Simulation summary

| crystal | space group | measured | method | remark | result |
|---|---|---|---|---|---|
| AgCl₃H | Pnma | - | r2SCAN | - | largest atom-resolved magnetic moment 0.21 Bohr magnetons; net magnetization 0.00 T; magnitude of the spin polarisation of the Fermi-level density of states 0.0 %; ferromagnetic stabilization energy relative to the lowest competing magnetic order -7.1 meV per magnetic atom |
| GeMnV | Pmmn | - | r2SCAN | the magnetic order is undecided | largest atom-resolved magnetic moment 2.89 Bohr magnetons; net magnetization 0.40 T; magnitude of the spin polarisation of the Fermi-level density of states 2 % |
| Bi₂FeMnO₆ | Cm | - | r2SCAN+rVV10 | - | largest atom-resolved magnetic moment 3.65 Bohr magnetons; net magnetization 0.09 T; ferromagnetic stabilization energy relative to the lowest competing magnetic order -120 meV per magnetic atom |
| Al₄CePt₄ | I4/mmm | - | r2SCAN | the magnetic order is undecided | largest atom-resolved magnetic moment 0.96 Bohr magnetons; net magnetization 0.09 T; magnitude of the spin polarisation of the Fermi-level density of states 14 %; ferromagnetic stabilization energy relative to the lowest competing magnetic order 0.0 meV per magnetic atom |
| F₂Fe | P2/m | F2Fe (P42/mnm): ordered moment = 4.05 μB (for Fe, at a low temperature); F2Fe (amorphous): saturation moment per atom = 1.3 μB (film, approximate; saturated at high field, below 21 K, magnetization) | r2SCAN+U+rVV10 | - | largest atom-resolved magnetic moment 3.47 Bohr magnetons; net magnetization 0.64 T; ferromagnetic stabilization energy relative to the lowest competing magnetic order -10 meV per magnetic atom |
| Cu₂O₄Sm | C2/c | - | r2SCAN | 4f moments left out | largest atom-resolved magnetic moment 0.56 Bohr magnetons; net magnetization 0.00 T; ferromagnetic stabilization energy relative to the lowest competing magnetic order -2 meV per magnetic atom |
| Gd₃Hg₂Na₃O₈ | C2/m | - | r2SCAN | - | largest atom-resolved magnetic moment 6.85 Bohr magnetons; net magnetization 0.00 T; ferromagnetic stabilization energy relative to the lowest competing magnetic order -4 meV per magnetic atom |
| MnP₂Sr | P2₁/m | - | r2SCAN | - | largest atom-resolved magnetic moment 3.63 Bohr magnetons; net magnetization 0.00 T; magnitude of the spin polarisation of the Fermi-level density of states 0.0 %; ferromagnetic stabilization energy relative to the lowest competing magnetic order -551 meV per magnetic atom |
| ordered Mg₀.₈Zn₀.₂Zr | P4/mmm | - | r2SCAN | - | largest atom-resolved magnetic moment 0.16 Bohr magnetons; net magnetization 0.03 T; magnitude of the spin polarisation of the Fermi-level density of states 0.0 %; ferromagnetic stabilization energy relative to the lowest competing magnetic order 0.0 meV per magnetic atom |
| FeNb₃Se₆ | P6₃22 | - | r2SCAN | - | largest atom-resolved magnetic moment 3.24 Bohr magnetons; net magnetization 0.00 T; magnitude of the spin polarisation of the Fermi-level density of states 0.0 %; ferromagnetic stabilization energy relative to the lowest competing magnetic order -11 meV per magnetic atom |
| FeOBr | P21/c | - | r2SCAN+U+rVV10 | - | largest atom-resolved magnetic moment 3.70 Bohr magnetons; net magnetization 0.00 T; ferromagnetic stabilization energy relative to the lowest competing magnetic order -168 meV per magnetic atom |
| Co₄CuY | P3̄m1 | - | r2SCAN | - | largest atom-resolved magnetic moment 1.83 Bohr magnetons; net magnetization 0.86 T; magnitude of the spin polarisation of the Fermi-level density of states 66 %; ferromagnetic stabilization energy relative to the lowest competing magnetic order 5 meV per magnetic atom |
| HgMn | Pnma | HgMn (Pm-3m): ordered moment = 3.9 μB (for Mn, neutron diffraction) | r2SCAN | - | largest atom-resolved magnetic moment 4.22 Bohr magnetons; net magnetization 0.00 T; magnitude of the spin polarisation of the Fermi-level density of states 0.0 %; ferromagnetic stabilization energy relative to the lowest competing magnetic order -79 meV per magnetic atom |
| BaCrRuH6 | C2/c | - | r2SCAN | - | largest atom-resolved magnetic moment 2.81 Bohr magnetons; net magnetization 0.00 T; ferromagnetic stabilization energy relative to the lowest competing magnetic order -9 meV per magnetic atom |
| Ag₃Cl₂F₄ | C2/m | - | r2SCAN | - | largest atom-resolved magnetic moment 0.48 Bohr magnetons; net magnetization 0.00 T; ferromagnetic stabilization energy relative to the lowest competing magnetic order -9 meV per magnetic atom |
| GaMnPd | P6₃/mmc | - | r2SCAN | - | largest atom-resolved magnetic moment 4.02 Bohr magnetons; net magnetization 1.05 T; magnitude of the spin polarisation of the Fermi-level density of states 1 %; ferromagnetic stabilization energy relative to the lowest competing magnetic order 21 meV per magnetic atom |